Computed values

We ran r2SCAN on MoMnBa$_2$O$_6$ [Fm$\bar{3}$m, cubic] (at 10 GPa) and found that its unit-cell edge length a is 7.994 Å, its ρ$_{calc}$ is 6.782 g/cc and its ⟨d$_{NN}$⟩ is 2.115 Å. Measurements on MoMnBa2O6 (Fm-3m) at ambient pressure find a = 8.163 Å (1.5 K, high-resolution neutron powder diffraction).
When MoO$_3$ [Cmcm, orthorhombic] (under biaxial strain of -0.8% in the (100) plane) is calculated with r2SCAN+rVV10, the unit-cell edge length a is 3.754 Å, the b-axis lattice constant is 13.85 Å, the unit-cell edge length c is 3.703 Å, the ρ$_{calc}$ is 4.967 g/cc, the ⟨d$_{NN}$⟩ is 1.791 Å and the shortest O nearest-neighbour distance is 1.669 Å. In the lab, unstrained MoO3 (Pnma) shows a density of 4.69 g/cm³ (298 K).
When ZrSrN$_2$ [I$\bar{4}$2d, tetragonal] (at 1.5 GPa) is calculated with HSE06, the unit-cell edge length a is 5.804 Å, the unit-cell edge length c is 8.289 Å, the ρ$_{calc}$ is 4.921 g/cc, the ⟨d$_{NN}$⟩ is 2.194 Å, the shortest Sr nearest-neighbour distance is 2.572 Å and the maximum first-shell bond length around strontium is 2.572 Å.
When As$_8$Te$_3$ [R$\bar{3}$m, rhombohedral] (under biaxial strain of -3% in the (0001) plane) is calculated with r2SCAN+D3(BJ), the unit-cell edge length a is 3.766 Å, the unit-cell edge length c is 64.16 Å, the ρ$_{calc}$ is 6.208 g/cc, the ⟨d$_{NN}$⟩ is 2.644 Å, the shortest Te nearest-neighbour distance is 2.754 Å and the maximum first-shell bond length around tellurium is 2.921 Å.
We ran r2SCAN on PbPt$_5$P [P4/mmm, tetragonal] (under biaxial strain of -2.4% in the (110) plane) and found that its unit-cell edge length a is 3.971 Å, its unit-cell edge length c is 7.114 Å, its ρ$_{calc}$ is 17.98 g/cc, its ⟨d$_{NN}$⟩ is 2.513 Å, its shortest P nearest-neighbour distance is 2.421 Å and its maximum first-shell bond length around phosphorus is 2.421 Å.
We ran r2SCAN on Lu$_2$OS$_2$ [P2$_1$/c, monoclinic] and found that its unit-cell edge length a is 8.133 Å, its b-axis lattice constant is 6.738 Å, its unit-cell edge length c is 6.756 Å, its ρ$_{calc}$ is 7.824 g/cc, its ⟨d$_{NN}$⟩ is 2.401 Å and its conventional unit-cell parameter β is 99.52 deg.
When Zr$_5$Te$_4$ [I4/m, tetragonal] (under biaxial strain of -0.8% in the (001) plane) is calculated with r2SCAN, the unit-cell edge length a is 10.77 Å, the unit-cell edge length c is 3.905 Å, the ρ$_{calc}$ is 7.082 g/cc, the ⟨d$_{NN}$⟩ is 2.949 Å, the shortest Te nearest-neighbour distance is 2.933 Å and the maximum first-shell bond length around tellurium is 3.077 Å. When unstrained Zr5Te4 (I4/m) is measured, a = 10.766, c = 3.842 Å (293 K, diffraction).
When VCr2AlB4 [Pmmm] is calculated with r2SCAN, the unit-cell edge length a is 2.935 Å, the b-axis lattice constant is 2.943 Å, the unit-cell edge length c is 8.064 Å, the ρ$_{calc}$ is 5.367 g/cc and the ⟨d$_{NN}$⟩ is 1.961 Å.
We ran r2SCAN on Co$_6$TiGe$_6$ [P6/mmm, hexagonal] (uniaxially strained by -1% along [11$\bar{2}$0]) and found that its unit-cell edge length a is 4.982 Å, its unit-cell edge length c is 7.621 Å, its ρ$_{calc}$ is 8.538 g/cc, its ⟨d$_{NN}$⟩ is 2.417 Å, its shortest Ti nearest-neighbour distance is 2.538 Å and its maximum first-shell bond length around titanium is 3.133 Å.
We ran r2SCAN on In$_5$RhSc [P4/mmm, tetragonal] and found that its unit-cell edge length a is 4.576 Å, its unit-cell edge length c is 7.304 Å, its ρ$_{calc}$ is 7.838 g/cc, its ⟨d$_{NN}$⟩ is 2.851 Å, its shortest In nearest-neighbour distance is 2.734 Å and its maximum first-shell bond length around indium is 3.236 Å.
We ran HSE06 on SrLaFeSnO6 [Pc] (remark: not the ground state) and found that its unit-cell edge length a is 5.623 Å, its b-axis lattice constant is 5.675 Å, its unit-cell edge length c is 9.743 Å, its ρ$_{calc}$ is 6.492 g/cc, its ⟨d$_{NN}$⟩ is 2.112 Å and its conventional unit-cell parameter β is 125.1 deg.
When AlGa$_2$N$_2$P [P3m1, trigonal] is calculated with r2SCAN, the unit-cell edge length a is 3.363 Å, the unit-cell edge length c is 8.458 Å, the ρ$_{calc}$ is 4.520 g/cc, the ⟨d$_{NN}$⟩ is 2.018 Å, the shortest Ga nearest-neighbour distance is 1.959 Å and the maximum first-shell bond length around gallium is 2.025 Å.